Simulation summary

* α-strontium monoaluminate: DFT (LDA) volume 13.1 Å³ per atom; vs observed: volume 13.71 Å³/atom (diffraction)
* monoclinic dirubidium carbonate in P2_1/c, no. 14: vdW-DF3-opt2 volume 17.4 Å³ per atom; vs observed: volume 17.98 Å³/atom (diffraction)
* rock-salt zirconium mononitride in Fm-3m, no. 225: optB86b-vdW volume 12.0 Å³ per atom; vs observed: volume 11.99 Å³/atom (diffraction)
* orthorhombic lutetium monosilicide in Cmcm, no. 63: rVV10 volume 20.1 Å³ per atom
* trigonal Bi4GeTe7 in P-3m1, no. 164: HSE06+D3 volume 31.2 Å³ per atom
* perovskite potassium trifluorozincate: B3LYP volume 13.8 Å³ per atom; vs observed: volume 13.29 Å³/atom (diffraction)
* Cr5Ge3 in I4/mcm: vdW-DF-cx volume 12.4 Å³ per atom
* Na2MnGe2Se6 in I4/mcm: vdW-DF-cx volume 25.4 Å³ per atom; vs observed: volume 26.19 Å³/atom (153 K, diffraction)
* Pb5Ge3O11 in P3: revPBE+D3 (remark: D3 may have made this false) volume 17.7 Å³ per atom; vs observed: volume 16.76 Å³/atom (diffraction)
* triclinic niobium(V) bromide in P-1, no. 2: DFT-r2SCAN volume 33.4 Å³ per atom; vs observed: volume 30.28 Å³/atom (215 K, diffraction)
* orthorhombic Ba5(BO3)3F in Pnma, no. 62: DFT-HSE06 volume 16.3 Å³ per atom; vs observed: volume 16.12 Å³/atom (293 K, diffraction)
* AuCu3-type YbIn3: AM05 volume 23.7 Å³ per atom; vs observed: volume 24.51 Å³/atom (diffraction)